- Ga3AlSe3S (P3m1), +0.75% biaxial strain in the (0001) plane: HSE06+D3 a 3.737 angstrom, mass per unit volume 4.260 g cm⁻³, mean nearest-neighbour distance 2.429 angstrom, smallest first-neighbour distance of gallium 2.374 angstrom, largest Ga–ligand distance in the first coordination shell 2.503 angstrom, (0001) out-of-plane strain -0.081 %
- SbTeSe4 (C2/c), (001) biaxial strain, ε = -0.75%: r²SCAN+D3(BJ) a 13.33 angstrom, lattice constant b 7.716 angstrom, cell parameter along the c axis 12.64 angstrom, mass per unit volume 5.871 g cm⁻³, mean nearest-neighbour distance 2.786 angstrom, smallest first-neighbour distance of tellurium 2.786 angstrom
- AgCd2AlSe4 (P1): HSE06 a 4.183 angstrom, lattice constant b 7.438 angstrom, cell parameter along the c axis 8.009 angstrom, mass per unit volume 5.197 g cm⁻³, mean nearest-neighbour distance 2.501 angstrom
- Ni3Ta (Pmmn), -2% axial strain in the [100] direction: r2SCAN a 4.127 angstrom, lattice constant b 5.084 angstrom, cell parameter along the c axis 4.544 angstrom, mass per unit volume 12.44 g cm⁻³, mean nearest-neighbour distance 2.515 angstrom, smallest first-neighbour distance of nickel 2.505 angstrom [expt.: Ni3Ta (Pmmn): a = 4.25, b = 5.114, c = 4.542 Å (diffraction, on the paper's own axes)]
- AlPd3Ag5 (Imm2), (010) biaxial strain, ε = -1.2%: r2SCAN a 3.833 angstrom, lattice constant b 8.892 angstrom, cell parameter along the c axis 8.443 angstrom, mass per unit volume 10.22 g cm⁻³, mean nearest-neighbour distance 2.719 angstrom, smallest first-neighbour distance of aluminum 2.653 angstrom
- V2TiReS8 (Pmm2), Pmm2 order with 0% unlike pairs: r²SCAN+D3(BJ) a 3.174 angstrom, lattice constant b 12.09 angstrom, cell parameter along the c axis 5.554 angstrom, mass per unit volume 4.617 g cm⁻³, mean nearest-neighbour distance 2.365 angstrom
- LaAuCuGa2 (P4/nmm), +0.5% biaxial strain in the (001) plane: r2SCAN a 4.377 angstrom, cell parameter along the c axis 10.20 angstrom, mass per unit volume 9.163 g cm⁻³, mean nearest-neighbour distance 2.651 angstrom, smallest first-neighbour distance of copper 2.409 angstrom, largest Cu–ligand distance in the first coordination shell 2.501 angstrom
- Pb3STe2 (Immm): HSE06 a 4.455 angstrom, lattice constant b 6.376 angstrom, cell parameter along the c axis 13.45 angstrom, mass per unit volume 7.899 g cm⁻³, mean nearest-neighbour distance 3.100 angstrom, smallest first-neighbour distance of lead 3.003 angstrom
- MgCa3O (Pm-3m): r2SCAN a 4.959 angstrom, mass per unit volume 2.186 g cm⁻³, mean nearest-neighbour distance 2.685 angstrom
- Zr2Ti2CN3 (R3m): r2SCAN a 3.152 angstrom, cell parameter along the c axis 30.77 angstrom, mass per unit volume 6.251 g cm⁻³, mean nearest-neighbour distance 2.199 angstrom, smallest first-neighbour distance of zirconium 2.254 angstrom, largest Zr–ligand distance in the first coordination shell 2.296 angstrom
- Al3B3N4As2 (P3m1), (0001) biaxial strain, ε = -1%: r²SCAN+rVV10 a 2.920 angstrom, cell parameter along the c axis 18.02 angstrom, mass per unit volume 3.985 g cm⁻³, mean nearest-neighbour distance 1.759 angstrom, smallest first-neighbour distance of arsenic 1.940 angstrom, largest As–ligand distance in the first coordination shell 2.019 angstrom
- Ti4InGeN2 (P-6m2): r2SCAN a 3.055 angstrom, cell parameter along the c axis 13.43 angstrom, mass per unit volume 6.224 g cm⁻³, mean nearest-neighbour distance 2.280 angstrom